compound & symmetry & case & theory & remark & result & experiment \\
\hline
MoTe$_2$ & - & sheet & HSE06@PBE & doubtful: the step to a band edge, which was taken from another method's bands, may not hold here & ionization potential (IP) 4.9 eV & - \\
rock salt ZrN & Fm$\bar{3}$m, no. 225 & - & LAK & - & mean atomic volume 12 Å3/atom & volume = 11.99 Å³/atom (diffraction) \\
HfTiGe$_2$Si$_2$ & P2, no. 3 & (2+2) SL & PET-OMat-S (machine-learned potential) & - & bulk modulus B 121 GPa & - \\
zinc-blende AlP & F-43m & - & revPBE & - & electron band mass 0.34 m0 & - \\
WMoSe$_2$S$_2$ & P$\bar{6}$m2, no. 187 & (2+2) SL & PET-OMAD-S+D3(BJ) (machine-learned potential) & - & ΔE$_f$ -0.8 eV per atom & - \\
CrMo & Cmme & 2 + 2 superlattice & PBEsol & - & mean bond length at the Mo site for 8-fold coordination 2.638 angstrom & - \\
ScInAlN3 & Cm & - & r2SCAN & - & calculated energy band gap 2.1 eV & - \\
Mg$_2$PI & R3m, no. 160 & - & SevenNet-l3i5 (machine-learned potential) & - & arithmetic mean of the Voigt and Reuss shear moduli 11.60 GPa; E$_{VRH}$ 30.22 GPa; C$_{11}$ 59.66 GPa; C$_{12}$ 28.74 GPa; C$_{13}$ 9.26 GPa; C$_{33}$ 33.55 GPa & - \\
WSTe & - & sheet, bilayer, parallel stacking, S over W & r2SCAN+D3(BJ) & - & a 3.347 angstrom; average nearest-neighbor distance 2.523 angstrom; out-of-plane distance between the outermost atoms 9.997 angstrom; center-to-center interlayer distance 6.628 angstrom & - \\
PtPdTe2Se2 & P2 & 2 + 2 superlattice & PET-MAD-S 1.6 (machine-learned potential) & - & arithmetic mean of the Voigt and Reuss shear moduli 22.54 GPa; E$_{VRH}$ 55.75 GPa & - \\
Pt$_2$STe & - & sheet, bilayer, 180° twist, S on top of Pt & RPBE & doubtful & workfunction 4.4 eV & - \\
Sn$_2$GeSiO$_8$ & Cmmm, no. 65 & - & r2SCAN & - & electron band mass 0.26 m0 & - \\
InGaS$_2$ & - & sheet, bilayer, parallel stacking, S over S & PBE+D3 & doubtful & ionization potential (IP) 6.4 eV & - \\
Co3SiGe & P3m1 & 2 + 2 superlattice & PBE & doubtful: it includes the strain energy of another functional's geometry & ΔE$_f$ -0.2 eV per atom & - \\
Sc4AlInN6 & Pmmn & 2 + 2 superlattice & LDA & - & calculated energy band gap 0.8 eV & - \\
alpha-CsPbCl$_3$ & - & - & PBEsol & - & a 5.604 angstrom; ρ 4.212 g/cm3; average nearest-neighbor distance 3.034 angstrom; mean bond length at the Cl site for 2-fold coordination 2.802 angstrom & a = 5.599 Å (cubic perovskite, above 47 C), density = 4.168 g/cm³ (cubic perovskite, 323 K, X-ray) \\
BaAs$_2$ & P6/mmm, no. 191 & - & PBE & - & mean atomic volume 29 Å3/atom & BaAs2 (Pc): volume = 28.99 Å³/atom (diffraction) \\
Pt$_2$Ni$_2$GeSi$_3$ & Pm, no. 6 & - & r2SCAN & - & electronic DOS in a window of about ±0.4 eV centered on the Fermi energy 0.244 states/eV per atom & - \\
CrNi$_3$ & Pmmn, no. 59 & - & MACE-MPA-0 (machine-learned potential) & not the ground state & ΔE$_f$ 0.0 eV per atom & - \\
ScHgInC$_2$ & P$\bar{4}$m2, no. 115 & - & PBE & - & mean atomic volume 18 Å3/atom & - \\
In$_2$AlGaO$_6$ & R3, no. 146 & - & PBEsol & - & electron band mass 0.21 m0 & - \\
GeSb$_2$Te$_4$ & - & sheet & HSE06 & - & calculated minimum direct band gap 0.738 eV & - \\
CaIn$_2$ & Fd$\bar{3}$m, no. 227 & - & PBEsol & - & electronic DOS in a window of about ±0.4 eV centered on the Fermi energy 0.483 states/eV per atom & - \\
WSe$_2$ & - & sheet, bilayer, 180° twist, Se on top of W & LDA & - & ionization potential (IP) 5.2 eV & - \\
TaSnC2 & P3m1 & 2 + 2 superlattice & WC & - & calculated energy band gap 0.0 eV & - \\
TaN & P-62m & - & r2SCAN & - & electronic DOS in a window of about ±0.4 eV centered on the Fermi energy 0.096 states/eV per atom & - \\
PtTe & - & sheet, bilayer, parallel stacking, Te over Te & rev-vdW-DF2 & - & workfunction 4.8 eV & - \\
HfSTe & - & sheet & LDA (VWN) & - & electronic DOS in a window of about ±0.2 eV centered on the Fermi energy 0.246 states/eV per atom & - \\
MgInH$_3$ & Pm$\bar{3}$m, no. 221 & - & PBE & - & mean atomic volume 13 Å3/atom & - \\
TiSe$_2$ & - & sheet & r2SCAN & - & workfunction 5.4 eV & - \\
LiAg & R$\bar{3}$m, no. 166 & (1+1) SL & LDA & - & (ρλ)_c 11.29 10⁻¹⁶ Ω m² & - \\
SnSiCS & - & sheet & LAK & - & calculated energy band gap 0.9 eV & - \\